DFT results

r2SCAN meta-GGA predicts that ZrCo₂B₂ [I4/mmm, no. 139] has a bulk modulus K of 244 GPa. r2SCAN meta-GGA gives Fe₅GaAl₂ [I4/mmm, no. 139] a bulk modulus K of 146 GPa. r2SCAN+rVV10 predicts that Sc₄HfN₄ [R-3m, no. 166] has a bulk modulus K of 168 GPa. r2SCAN+rVV10 predicts that MnSb2S4 [Pnma] has a bulk modulus K of 38 GPa. r2SCAN+rVV10 gives chalcopyrite LiInS2 [I-42d] a bulk modulus K of 43 GPa. r2SCAN meta-GGA gives Li₂HfTeO₆ [R3, no. 146] a bulk modulus K of 139 GPa. r2SCAN+rVV10 predicts that chalcopyrite ZnGeSb₂ has a bulk modulus K of 55 GPa. r2SCAN meta-GGA predicts that Pd2F5 [P-1] has a bulk modulus K of 61 GPa. r2SCAN+rVV10 gives PbGe3Te4 [Pm-3m] a bulk modulus K of 51 GPa. r2SCAN+U+rVV10 predicts that Zn₂V₄O₉ [P-1, no. 2] has a bulk modulus K of 210 GPa. r2SCAN meta-GGA predicts that Mg₆GeO₈ [Fm-3m, no. 225] has a bulk modulus K of 151 GPa. r2SCAN meta-GGA gives Rb₂PtC₂ [P-3m1, no. 164] a bulk modulus K of 40 GPa. r2SCAN meta-GGA gives GaAl₄As₅ [Imm2, no. 44] a bulk modulus K of 75 GPa. r2SCAN+rVV10 gives MgHg₂Se₃ [Cc, no. 9] a bulk modulus K of 52 GPa. r2SCAN meta-GGA predicts that SmCuW₂O₈ [P-1, no. 2] has a bulk modulus K of 104 GPa. r2SCAN meta-GGA gives Fe2Zn5 [C2/m] a bulk modulus K of 109 GPa. r2SCAN+U predicts that Cu20GeO12(AsO4)7 [P1] has a bulk modulus K of 94 GPa. r2SCAN meta-GGA gives Ca₃Fe₃N₅ [P1, no. 1] a bulk modulus K of 108 GPa. r2SCAN meta-GGA predicts that RuB (ruthenium monoboride) [P-6m2, no. 187] has a bulk modulus K of 325 GPa. When it is measured, the bulk modulus is 261 GPa (powder). r2SCAN meta-GGA gives Cs₁₂Pb₁₁BeBr₂₄Cl₁₂ [P1, no. 1] a bulk modulus K of 16 GPa. r2SCAN meta-GGA predicts that Ca₃Ni₄Ge₄ [Immm, no. 71] has a bulk modulus K of 89 GPa. GGA-PBEsol gives antiperovskite Ni₃InN a bulk modulus K of 210 GPa. r2SCAN+rVV10 predicts that arsenopyrite iron arsenic sulfide has a bulk modulus K of 157 GPa. In experiments on FeAsS (P21/c), the bulk modulus is 123 GPa (powder, synchrotron X-ray diffraction in a diamond anvil cell to 28.2 GPa). r2SCAN+rVV10 gives ScPd₂Sn₂ [Pmmn, no. 59] a bulk modulus K of 112 GPa.